r2SCAN predicts that VNbWP3 [R3] has a V/N of 14.6 Å^3/atom.
HISS predicts that Ba2LaRuO6 [R-3] (remark: not the ground state) has a theoretical bandgap of 3.22 eV.
MS-PBEl gives rocksalt HfN a V/N of 11.5 Å^3/atom. In the lab, HfN (Fm-3m) shows a volume of 11.53 Å³/atom (diffraction).
r2SCAN predicts that W3Co [Pm-3n] has a total magnetic moment per atom of 0.57 μ_B/atom.
PBEsol gives AgBSe2 [C2/c] a polycrystalline transverse sound velocity of 1.634 km/s and a Debye temperature from elastic constants of 196.5 K.
PBEsol gives Mg2PdAuAl [C2/c] a bulk modulus of 91 GPa.
r2SCAN gives CaMgSi [P4/nmm] a C33 of 93.31 GPa, a C44 of 41.00 GPa, a Voigt-Reuss-Hill Poisson ratio ν_VRH of 0.193, a polycrystalline longitudinal elastic wave velocity v_l of 6.942 km/s, a polycrystalline transverse sound velocity of 4.281 km/s and a Debye temperature from elastic constants of 492.3 K.
HSE06 predicts that Li2Pb2Se3 [C2/m] has a Pb–neighbour distance averaged over the 5 closest atoms of 3.038 Å.
MACE-MPA-0 (machine-learned potential) gives Ba3SrPt4Ni4 [Pmm2] a polycrystalline shear modulus in the Voigt-Reuss-Hill approximation of 29.84 GPa, an aggregate Young's modulus Y (VRH) of 79.57 GPa, a Γ-point frequency of the computational cell's topmost phonon branch of 156.3 1/cm, an enthalpy of mixing ΔH_mix from the Imma end members SrPtNi and BaPtNi of 9.821 meV per atom, a Voigt-Reuss-Hill Poisson ratio ν_VRH of 0.333 and a polycrystalline longitudinal elastic wave velocity v_l of 3.384 km/s.
SCAN gives LiScC [F-43m] (ε_[111] = +1%, uniaxial) a V/N of 12.5 Å^3/atom.
r2SCAN+SOC gives CaMg2Pd2 [I4/mmm] a theoretical bandgap of 0.00 eV.
PBEsol predicts that MgCdSc8Zr2 [I4/mmm] has a V/N of 22.7 Å^3/atom.
r2SCANh predicts that ZnGeO3 ilmenite has a theoretical bandgap of 4.08 eV.
HISS predicts that Zn2CdAl2 [I4/mmm] has a mean density of states in a window of roughly ±0.2 eV centred on E_F of 0.249 states/eV per atom.
MACE-MPA-0 (machine-learned potential) predicts that R-phase BiFeO3 (remark: without LO-TO splitting) has a highest Γ-point phonon frequency of 558 1/cm. Experimentally, it has a highest zone-centre phonon of 525 cm⁻¹ (rhombohedral R3c, bulk sample, E mode, Raman spectroscopy).
HSE06 predicts that CaYAu2Ge2 [P-3m1] has a lowest zone-center optical phonon frequency (negative if imaginary) of -43.90 1/cm.